Simulation summary

the magnesium tin nitride MgSn₃N₄ (#139) was studied in N12, where its cell volume per atom equals 12.5 A^3/atom.
Within PET-OMat-S+D3(BJ) (machine-learned potential), Rb2CaMgAs2 (P-4m2) is found to have a cell volume per atom of 30.7 A^3/atom.
Within DFT-PBEsol, ordered Mg₀.₂Cd₀.₈S₀.₆Te₀.₄ (#160) is found to have a cell volume per atom of 28.1 A^3/atom.
purple plague (AuAl2) (Fm-3m) was studied in r2SCAN+D3(BJ), where its cell volume per atom equals 17.9 A^3/atom. In experiments on it, the volume is 18.00 Å³/atom (diffraction).
Within DFT-r2SCAN, Ir₂NiCuAl₆ intermetallic (#38) (at 10 GPa) is found to have a cell volume per atom of 12.8 A^3/atom.
D022 NbAl₃ (#139) (+2% biaxial strain in the (110) plane) was studied in DFT-PBEsol, where its cell volume per atom equals 16.2 A^3/atom.
Within DFT-PBEsol, ScInSn intermetallic (#63) is found to have a cell volume per atom of 22.5 A^3/atom.
Pd₈Ni₃Pt intermetallic (#1) (+0.8% uniaxial strain along [100]) was studied in DFT-PBEsol, where its cell volume per atom equals 13.8 A^3/atom.
Within SevenNet-0 (machine-learned potential), the ruthenium bismuth oxide Ru₂BiO₆ (#162) (+2% biaxial strain in the (0001) plane) is found to have a cell volume per atom of 12.9 A^3/atom.
the potassium iridium oxide KIrO₂ (#164) was studied in Hartree-Fock+SOC, where its cell volume per atom equals 13.7 A^3/atom.
Within DFT-HSE06, the strontium ruthenium aluminum oxide Sr₂RuAlO₆ (#225) (remark: not the ground state) is found to have a cell volume per atom of 11.4 A^3/atom.
ordered HfGe₀.₅Si₀.₅O₄ (#115) was studied in PET-MAD-S 1.6+D3(BJ) (machine-learned potential), where its cell volume per atom equals 11.7 A^3/atom.